Calculated properties

HSE06 hybrid DFT predicts that AgMo<sub>2</sub>AsS<sub>3</sub> (Pm, No. 6) has a computed bandgap of 1.3 eV.

r2SCAN+rVV10 predicts that Nb<sub>2</sub>MoTe<sub>4</sub> (I4/mmm, No. 139) has a computed bandgap of 0.0 eV.

r2SCAN meta-GGA predicts that SrCd<sub>2</sub>O<sub>3</sub> (C2/m, No. 12) has a volume per atom of 14 Å³ per atom.

r2SCAN+U predicts that BaMnCrO<sub>6</sub> (Pmc2<sub>1</sub>, No. 26) has a max. atomic moment of 2.59 μB, a magnetic polarization J of 0.00 T and an energy of the lowest non-ferromagnetic order relative to the ferromagnetic state of -14 meV per magnetic atom.

PET-MAD, harmonic, on a structure that the potential relaxed and DFT didn't predicts that Li<sub>6</sub>TiSi (P4/nmm, No. 129) has a MLIP-predicted lowest ω<sub>opt</sub>(Γ) (< 0 if imaginary) of 43 cm⁻¹, a MLIP highest zone-center phonon frequency without the non-analytical correction of 458 cm⁻¹, a minimum phonon frequency over cell-doubling q-points with a machine-learned interatomic potential (negative values denote imaginary frequencies) of 15 cm⁻¹, an imaginary soft-mode frequency from an ML potential (most negative value, 0 if none) of 0 cm⁻¹, a MLIP maximum phonon frequency of 490 cm⁻¹ and an average phonon frequency from a machine-learning interatomic potential of 248 cm⁻¹.

DFT (PBEsol) gives TiFeSi (Pnma) a volume per atom of 13 Å³ per atom. Experiment gives TiFeSi (Ima2) a volume of 13.23 Å³/atom (diffraction).

r2SCAN meta-GGA gives Al(N<sub>3</sub>)<sub>3</sub> (R-3, No. 148) a formation enthalpy of 0.2 eV per atom.

r2SCAN meta-GGA gives PtAl4Ge5 (P-1) a volume per atom of 20 Å³ per atom.